1. NNb [Fm-3m, #225]: optB86b-vdW polycrystalline shear modulus G 133 GPa, isotropic modulus of elasticity E 350 GPa, isotropic Poisson ratio ν 0.319, elastic stiffness coefficient c11 710 GPa, elastic stiffness coefficient c12 128 GPa, elastic stiffness coefficient c13 128 GPa [experiment: shear modulus = 165 GPa (Voigt average of elastic constants measured by neutron scattering), Young's modulus = 400 GPa (sound velocity), Poisson's ratio = 0.26 (sound velocity), C11 = 608 GPa (295 K, neutron scattering), C12 = 134 GPa (295 K, neutron scattering)]
2. rock salt SnTe: PBEsol polycrystalline shear modulus G 30.3 GPa, isotropic modulus of elasticity E 75.0 GPa, isotropic Poisson ratio ν 0.238, elastic stiffness coefficient c11 137 GPa, elastic stiffness coefficient c12 3.0 GPa, elastic stiffness coefficient c13 3.0 GPa [experiment: shear modulus = 20.8 GPa (isotropic average of measured elastic constants), Young's modulus = 51.2 GPa (ultrasonic pulse echo), Poisson's ratio = 0.267 (isotropic average of measured elastic constants), C11 = 109.3 GPa (cubic, 293 K), C12 = 7.5 GPa (298 K)]
3. wurtzite CuH: MS2 polycrystalline shear modulus G 33.9 GPa, isotropic modulus of elasticity E 93.0 GPa, isotropic Poisson ratio ν 0.372, elastic stiffness coefficient c11 166 GPa, elastic stiffness coefficient c12 99.2 GPa, elastic stiffness coefficient c13 98.7 GPa
4. Cr3Si-type Mo3Si: PBEsol polycrystalline shear modulus G 139 GPa, isotropic modulus of elasticity E 356 GPa, isotropic Poisson ratio ν 0.279, elastic stiffness coefficient c11 503 GPa, elastic stiffness coefficient c12 152 GPa, elastic stiffness coefficient c13 152 GPa [experiment: Young's modulus = 304.11 GPa, C11 = 505 GPa (single crystal, nanoindentation)]
5. CaB3O3(OH)5·4H2O [P21/c]: r²SCAN+rVV10 polycrystalline shear modulus G 14.1 GPa, isotropic modulus of elasticity E 37.2 GPa, isotropic Poisson ratio ν 0.319, elastic stiffness coefficient c11 59.1 GPa, elastic stiffness coefficient c12 18.5 GPa, elastic stiffness coefficient c13 24.6 GPa
6. pyrite-type PtSb2 [Pa-3, #205]: r²SCAN+rVV10 polycrystalline shear modulus G 72.6 GPa, isotropic modulus of elasticity E 182 GPa, isotropic Poisson ratio ν 0.254, elastic stiffness coefficient c11 254 GPa, elastic stiffness coefficient c12 57.8 GPa, elastic stiffness coefficient c13 57.8 GPa [experiment: C11 = 260 GPa (pyrite, single crystal, 298 K, ultrasonic pulse-echo), C12 = 68 GPa (pyrite, single crystal, 298 K, ultrasonic pulse-echo)]
7. fcc Sr: HSE06 polycrystalline shear modulus G 4.60 GPa, isotropic modulus of elasticity E 12.1 GPa, isotropic Poisson ratio ν 0.319, elastic stiffness coefficient c11 14.5 GPa, elastic stiffness coefficient c12 9.5 GPa, elastic stiffness coefficient c13 9.5 GPa [experiment: shear modulus = 6.03 GPa (α (A1), 298 K), Young's modulus = 15.7 GPa (α (A1), 298 K), Poisson's ratio = 0.28 (α (A1), 298 K), C11 = 14.7 GPa (single crystal, 298 K), C12 = 12.04 GPa (from measured phonon spectra)]
8. dimorphite (As4S3): vdW-DF2 polycrystalline shear modulus G 3.15 GPa, isotropic modulus of elasticity E 8.43 GPa, isotropic Poisson ratio ν 0.340, elastic stiffness coefficient c11 13.4 GPa, elastic stiffness coefficient c12 7.1 GPa, elastic stiffness coefficient c13 7.5 GPa
9. kagome metal Bi5CsTi3: r2SCAN polycrystalline shear modulus G 14.6 GPa, isotropic modulus of elasticity E 36.9 GPa, isotropic Poisson ratio ν 0.265, elastic stiffness coefficient c11 81.2 GPa, elastic stiffness coefficient c12 34.9 GPa, elastic stiffness coefficient c13 11.8 GPa
10. FLi: rVV10 polycrystalline shear modulus G 51.4 GPa, isotropic modulus of elasticity E 125 GPa, isotropic Poisson ratio ν 0.217, elastic stiffness coefficient c11 126 GPa, elastic stiffness coefficient c12 47.8 GPa, elastic stiffness coefficient c13 47.8 GPa [experiment: shear modulus = 49 GPa, Young's modulus = 110 GPa, Poisson's ratio = 0.225, C11 = 111.2 GPa (single crystal, 300 K), C12 = 47.67 GPa (NaCl type, single crystal, 298 K, adiabatic)]
11. cubic O3Y2 [Ia-3, #206]: B3LYP polycrystalline shear modulus G 67.4 GPa, isotropic modulus of elasticity E 175 GPa, isotropic Poisson ratio ν 0.296, elastic stiffness coefficient c11 219 GPa, elastic stiffness coefficient c12 104 GPa, elastic stiffness coefficient c13 104 GPa [experiment: shear modulus = 67 GPa, Young's modulus = 173 GPa (cubic), Poisson's ratio = 0.3 (polycrystal, 99.99% dense, ultrasonic pulse-echo), C11 = 233 GPa (cubic, single crystal, 298 K), C12 = 112.4 GPa (single crystal, 295 K, Brillouin spectroscopy)]
12. delta-HfN: r²SCANh polycrystalline shear modulus G 169 GPa, isotropic modulus of elasticity E 425 GPa, isotropic Poisson ratio ν 0.256, elastic stiffness coefficient c11 625 GPa, elastic stiffness coefficient c12 123 GPa, elastic stiffness coefficient c13 123 GPa [experiment: shear modulus = 202 GPa (cubic), Young's modulus = 411 GPa (rock salt), Poisson's ratio = 0.25 (cubic), C11 = 679 GPa (295 K, neutron scattering), C12 = 119 GPa (295 K, neutron scattering)]
13. spinel CdCr2Se4: LAK polycrystalline shear modulus G 28.2 GPa, isotropic modulus of elasticity E 74.3 GPa, isotropic Poisson ratio ν 0.318, elastic stiffness coefficient c11 91.7 GPa, elastic stiffness coefficient c12 56.0 GPa, elastic stiffness coefficient c13 56.0 GPa
14. Ga5O12Y3 garnet: revPBE polycrystalline shear modulus G 77.0 GPa, isotropic modulus of elasticity E 196 GPa, isotropic Poisson ratio ν 0.273, elastic stiffness coefficient c11 236 GPa, elastic stiffness coefficient c12 97.7 GPa, elastic stiffness coefficient c13 97.7 GPa [experiment: shear modulus = 92 GPa (garnet, single crystal, average from measured elastic constants, Brillouin scattering), Young's modulus = 235 GPa (garnet, single crystal, average from measured elastic constants, Brillouin scattering), Poisson's ratio = 0.28 (garnet, single crystal, average from measured elastic constants, Brillouin scattering), C11 = 290.3 GPa (ultrasonic velocities), C12 = 117.3 GPa (garnet, single crystal, 300 K)]
15. cubic HgTe [F-43m, #216]: revTPSS polycrystalline shear modulus G 13.1 GPa, isotropic modulus of elasticity E 35.1 GPa, isotropic Poisson ratio ν 0.344, elastic stiffness coefficient c11 47.2 GPa, elastic stiffness coefficient c12 32.6 GPa, elastic stiffness coefficient c13 32.6 GPa [experiment: shear modulus = 14.7 GPa, Young's modulus = 39.4 GPa (290 K, Hill average from single-crystal stiffnesses), Poisson's ratio = 0.344 (isotropic average of measured elastic constants), C11 = 53.86 GPa (single crystal, 290 K, ultrasonic), C12 = 36.6 GPa (zinc blende, 300 K)]
16. Ni [Fm-3m]: r2SCAN polycrystalline shear modulus G 108 GPa, isotropic modulus of elasticity E 279 GPa, isotropic Poisson ratio ν 0.288, elastic stiffness coefficient c11 311 GPa, elastic stiffness coefficient c12 174 GPa, elastic stiffness coefficient c13 174 GPa [experiment: shear modulus = 80 GPa, Young's modulus = 207 GPa (fcc, average), Poisson's ratio = 0.31 (fcc), C11 = 250 GPa (298 K), C12 = 147.3 GPa (fcc)]